| compound | symmetry | system | observed | method | result |
|---|---|---|---|---|---|
| ordered Cd0.75Zn0.25O | Cmmm | - | Cd0.75Zn0.25O (alloy, Fm-3m): optical gap 2.8 eV | Hartree-Fock | calculated lowest direct bandgap 9.141 eV |
| Ge5Pb3Se2Te6 | Cm | uniaxially strained by -0.5% along [100] | - | DFT (LDA) | calculated lowest direct bandgap 0.488 eV |
| RhBiSe | P213 | at 6 GPa | - | revTPSS | calculated lowest direct bandgap 0.691 eV |
| C18H16Cl2N4Pd | P-1 | 1 GPa | - | DD-r2SCANH | calculated lowest direct bandgap 5.596 eV |
| AlMg2N4Sb | Pmn21 | - | - | DFT-HSE06 | calculated lowest direct bandgap 3.153 eV |
| C4Cl6Ge2O4Ru | P21/c | 4 GPa | - | HSE06+D3 | calculated lowest direct bandgap 4.388 eV |
| Ag2SiS3 | P21/c | +2% uniaxial strain along [010] | - | DFT-HSE06 | calculated lowest direct bandgap 2.711 eV |
| Al3AsS3 | Cm | - | - | evGW0@r2SCAN | calculated lowest direct bandgap 2.910 eV; median optical transition energy 7.525 eV |
| AuKPSe3 | C2/m | uniaxially strained by +1.2% along [100] | unstrained AuKPSe3 (C2/m): band gap 1.93 eV (powder, 295 K, diffuse reflectance absorption edge) | DFT-HSE06 | calculated lowest direct bandgap 2.067 eV; E_strained − E_unstrained 0.136 meV/atom; uniaxial tensile stress (negative in compression) 0.169 GPa |
| Cd5Se4Te | R3m | +1% biaxial strain in the (11-20) plane | CdSe0.8Te0.2 (alloy, P63mc): band gap 1.56 eV (film, optical absorption) | DFT-HSE06 | calculated lowest direct bandgap 0.790 eV; E_strained − E_unstrained 1.257 meV/atom; ⟨σ∥⟩ (tension positive) 0.785 GPa |
| Ag2C2MgO6 | R-3 | at the lattice parameters of Na2MgC2O6 | - | HSE06@PBE | calculated lowest direct bandgap 3.599 eV |
| wurtzite GaP | P63mc | +1.5% shear strain between [1-100] and [0001] | GaP (P63mc): band gap 2.19 eV (nanostructure, film, 10 K, photoluminescence excitation) | DFT-r2SCAN | calculated lowest direct bandgap 1.732 eV |
| AlBN2 | P-4m2 | - | - | HSE06@PBE | calculated lowest direct bandgap 4.491 eV |
| C5H10N10O2 | P-1 | - | - | TASK | calculated lowest direct bandgap 4.021 eV |
| ordered Sn0.5Ge0.5S0.5Se1.5 | P21/m | - | - | HSE06+D3 | calculated lowest direct bandgap 1.118 eV |
| Bi2Li2O4Se2Zr | I4/mmm | - | - | HSE06+D3(BJ) | calculated lowest direct bandgap 2.889 eV |
| AuO6SbSr2 | C2/m | at the lattice parameters of Sr2AuBiO6 | - | DFT-HSE06 | calculated lowest direct bandgap 3.321 eV; orientationally averaged effective hole mass (harmonic average) 2.919 mₑ |
| Cd3Mg3S2Te4 | P3m1 | - | - | DFT-PBEsol | calculated lowest direct bandgap 0.392 eV |
| AuOSY | Cmme | - | - | DFT-HSE06 | calculated lowest direct bandgap 1.045 eV |
| Ag2CaS2 | I41/amd | at the lattice parameters of SrAg2S2 | - | DFT-HSE06 | calculated lowest direct bandgap 2.978 eV |
| Ca4MgTe5 | R-3m | 6 GPa | - | GW (G0W0 from PBE) | calculated lowest direct bandgap 3.292 eV |
| P14SnZn | Pnma | +3% uniaxial deformation along [010], cell otherwise fixed | unstrained P14SnZn (Pnma): band gap 1.6 eV | r2SCAN0 | calculated lowest direct bandgap 2.788 eV |
| CIn2S | I-42d | uniaxially strained by +1.5% along [110] | - | DFT-HSE06 | calculated lowest direct bandgap 1.494 eV; median optical transition energy 5.877 eV; E_strained − E_unstrained 1.536 meV/atom; uniaxial tensile stress (negative in compression) 1.543 GPa |
| ordered Hf0.5Zr0.5Mo2O8 | Pm | (001) biaxial strain, ε = +1.6% | - | CAM-B3LYP | calculated lowest direct bandgap 8.158 eV |